* Nb₂MoCr (space group No. 71): r2SCAN V/N 15.9 Å³/atom
* rutile SnO2 (space group P42/mnm): HSE06 theoretical energy band gap 2.92 eV; vs measured: band gap 3.6 eV (bulk)
* Dy₅Zn₃ (space group No. 140), (1 1 0) facet: r2SCAN surface energy γ 1.27 J/m2
* Ti₄TaGe₃ (space group No. 162), (21̄1̄2) facet: r2SCAN surface energy γ 1.97 J/m2
* HfSi2O6 (space group C2/c), (110) surface: HSE06, as a correction to r²SCAN (remark: about 1.2 eV more on a face of like energy) HSE06 ionization potential 8.25 eV, electron affinity χ calculated with HSE06 0.81 eV
* Ni₄Ru₃ (space group No. 139): r2SCAN E_form 0.14 eV atom⁻¹
* Mo₅B₃ (space group No. 140), (2 1 3) facet: r2SCAN vacuum work function 4.44 eV
* Pd₅Si (space group No. 12): r2SCAN elastic shear modulus 47 GPa, Young modulus 129 GPa
* PbSn (space group F-43m), (331) surface: r²SCAN+rVV10 surface energy γ 0.57 J/m2
* Sr₂AlO₃Br (space group No. 129): an estimate of Ce³⁺'s light (r²SCAN+U ΔSCF and a learned potential's force constants, scaled to measurement) predicted energy of the 5d–4f luminescence of Ce³⁺ 3.17 eV
* Zr₃₁ReGa₁₆ (space group No. 42): r2SCAN V/N 20.1 Å³/atom
* Be₂GeSiN₄ (space group No. 82), As_Si: r²SCAN, against HSE06's band edges EC − ED 0.75 eV, trap depth of the deepest defect level, relative to the nearest band edge 0.75 eV